Simulation summary

In5AlP6 in P-4m2, 3 GPa by DFT (PBEsol) (remark: doubtful) -> total (electronic + ionic) dielectric constant 13.0
ordered MoS1.25Se0.75 in P3m1 by HSE06@PBE -> computed direct band gap 1.420 eV
In6AlAs4Sb3 in R3m by PET-OMat-S (machine-learned potential) -> atomic volume 31.7 Å3/atom
NaCl-type silver monochloride, +1% equibiaxial strain in (001) by DFT-LDA -> computed VBM–CBM gap 0.55 eV; vs observed: unstrained AgCl (Fm-3m): band gap 3.2 eV (indirect)
TaTi3N4 in P-3m1 by RPBE (remark: doubtful: it includes the strain energy of another functional's geometry) -> heat of formation -1.10 eV/atom
ordered HgS0.5Se0.5 in P3m1 by vdW-DF-C09 -> atomic volume 28.0 Å3/atom
Ti4AlN3 in P63/mmc, +1% biaxial strain in the (0001) plane by GFN1-xTB (tight binding) -> lowest zone-center optical phonon frequency (negative if imaginary) 57.90 cm^-1
H4CoO2BrCl in Cm, spin-unpolarized by LDA+U (remark: doubtful: it relaxed to a cell whose proportions differ from the given one's by over 8%) -> atomic volume 10.7 Å3/atom
hafnium(IV) silicate in Cmmm, 3 GPa by DFT (PBEsol) -> total (electronic + ionic) dielectric constant 20.9; vs observed: HfSiO4 (I41/amd) at ambient pressure: static permittivity 9.71 (powder, LCR meter at 1 MHz)
Hf2ZrTiN4Br4, sheet by r2SCAN meta-GGA (remark: doubtful) -> conduction band minimum below the vacuum level 4.92 eV
In4Ga2N3As3 in Cm by DFT (PBE) -> heat of formation 0.02 eV/atom
ZrHf2O6 in C222 by DFT (PBE) (remark: doubtful) -> hole conductivity effective mass (directional harmonic mean) 2.101 m_0